We ran rVV10 on C10H15N3S8 in P1, triclinic (remark: doubtful) and found that its mean electron effective mass is 3.02 m_e.

When BaCaPt in P4/nmm, tetragonal is calculated with r2SCAN, the elastic constant C44 is 9.07 GPa, the Poisson's ratio (Hill average) is 0.354, the longitudinal speed of sound in a polycrystal is 2.818 km/s, the transverse speed of sound in a polycrystal is 1.339 km/s and the elastic Debye temperature is 142.2 K.

When Ta4V in I4/m is calculated with PBEsol, the volume is 16.8 Å³/atom.

We ran vdW-DF-C09 on PtNi8 in I4/mmm, tetragonal (FM spin arrangement) and found that its density of states within about 0.4 eV of the Fermi level is 1.544 states/eV per atom, its spin polarisation near the Fermi level is -60.27 % and its largest spin moment on one atom is 0.654 μB.

We ran TASK on ordered Mg0.5Cd0.5Cl in R-3m, rhombohedral and found that its theoretical band gap is 0.60 eV.

We ran BEEF-vdW on TiFe2Ga in P4/mmm, tetragonal and found that its density of states within about 0.2 eV of the Fermi level is 0.922 states/eV per atom, its mean Fermi velocity is 2.175 10⁵ m/s, its spin polarisation near the Fermi level is -63.30 %, its largest spin moment on one atom is 0.533 μB, its magnetocrystalline anisotropy (positive for an easy axis) is -0.001 meV/atom and its magnetocrystalline anisotropy per volume (positive for an easy axis) is -0.015 MJ/m³.

We ran PBEsol+D3 on Cu6GaSb in Pmm2, orthorhombic ([001], [100] shear strain component = +2.25%) and found that its density of states within about 0.2 eV of the Fermi level is 0.270 states/eV per atom.

We ran HSE06 on titanium orthosilicate (TiSiO4) in I41/a, tetragonal (+4.5% uniaxial deformation along [110], cell otherwise fixed) and found that its theoretical smallest direct gap is 3.931 eV.

We ran PBEsol+DMFT on Ta6VFe in Fmmm, orthorhombic and found that its theoretical band gap is 0.00 eV.

When RuCoCuAl in P4mm, tetragonal is calculated with HSE12s, the theoretical band gap is 0.00 eV.

When LiVPtZn in F-43m, cubic is calculated with LAK, the volume is 13.7 Å³/atom.

When AsNi2GaO6 in R3 is calculated with evGW0@r2SCAN, the theoretical smallest direct gap is 2.945 eV.

When Sc2CoAl in P4/mmm, tetragonal is calculated with r2SCAN, the elastic constant C12 is 55.31 GPa, the elastic constant C13 is 73.59 GPa, the elastic constant C33 is 94.01 GPa, the elastic constant C44 is 82.50 GPa, the largest spin moment on one atom is 1.457 μB and the orbital moment of the most magnetic element is 0.044 μB.

We ran SevenNet-l3i5 (machine-learned potential) on MnRhTe in F-43m, cubic and found that its bulk modulus is 118 GPa.

When Ag7Ge in Fm-3m, cubic is calculated with OFR2, the density of states within about 0.2 eV of the Fermi level is 0.269 states/eV per atom.

We ran optPBE-vdW on HfTaSi in P-62m, hexagonal and found that its formation energy is -0.55 eV/atom.

We ran r2SCAN on Sb2O2Se in Immm, orthorhombic and found that its volume is 20.7 Å³/atom.

We ran HSE06 on Ta5CoSi2 in P-4m2 and found that its formation energy is -0.22 eV/atom.

When CsK2AsO4 in I-42m, tetragonal is calculated with MACE-MPA-0+D3(BJ) (machine-learned potential), the volume is 20.5 Å³/atom.

We ran optB88-vdW on Sc2CF2 in P-3m1, trigonal (remark: doubtful) and found that its hole mass (harmonic mean over directions) is 1.100 m_e.

We ran SevenNet-0+D3(BJ) (machine-learned potential) on HfPtO4 in C2/m, monoclinic and found that its volume is 12.6 Å³/atom.

When Bi2Te3 in P-3m1 (-2% biaxial strain in the (0001) plane) is calculated with rev-vdW-DF2, the mean electron effective mass is 0.11 m_e. Experimentally, unstrained Bi2Te3 (tetradymite, R-3m) has an electron mass of 0.58 m_e (density-of-states).

We ran r2SCAN on TiPdPt6 in C2/m, monoclinic and found that its formation energy is -0.49 eV/atom.

We ran DSH on Al7P6Sb in Cm (+0.75% uniaxial strain along [010]) and found that its theoretical band gap is 1.42 eV.

When In5BAs4Sb2 in P3m1, trigonal is calculated with HISS, the volume is 27.6 Å³/atom.

We ran PET-OMat-S (machine-learned potential) on ReNiSn in P4/nmm, tetragonal and found that its energy relative to the F-43m order is -66.87 meV/atom.

When C9H11NO3 in P1, triclinic (under an applied pressure of 1 GPa) is calculated with HSE06+D3(BJ), the theoretical smallest direct gap is 4.596 eV.

We ran r2SCAN-L on CdSnSTe in R3m, rhombohedral (remark: doubtful: it includes the strain energy of another functional's geometry) and found that its energy relative to the P21/m order is -0.116 meV/atom.

When C4H5F3O3 in P-1 (at 1.5 GPa) is calculated with HSE06+D3, the volume is 8.9 Å³/atom. When C4H5F3O3 (P-1) at ambient pressure is measured, the volume is 9.98 Å³/atom (100 K, diffraction).

We ran HSE06 on Nb2CoAl4 in Cm, monoclinic (AFM, alternating (010) planes) (remark: doubtful: it includes the strain energy of another functional's geometry) and found that its energy relative to the ferromagnetic start is 11.16 meV per Co atom.

When RbCaClBr2 in Cmcm, orthorhombic (in the unit cell of KCaClBr2) is calculated with TASK, the theoretical band gap is 6.55 eV.

We ran PBEsol on Zn2SeTe in R3m (R3m order with 50% unlike pairs) and found that its volume is 25.2 Å³/atom.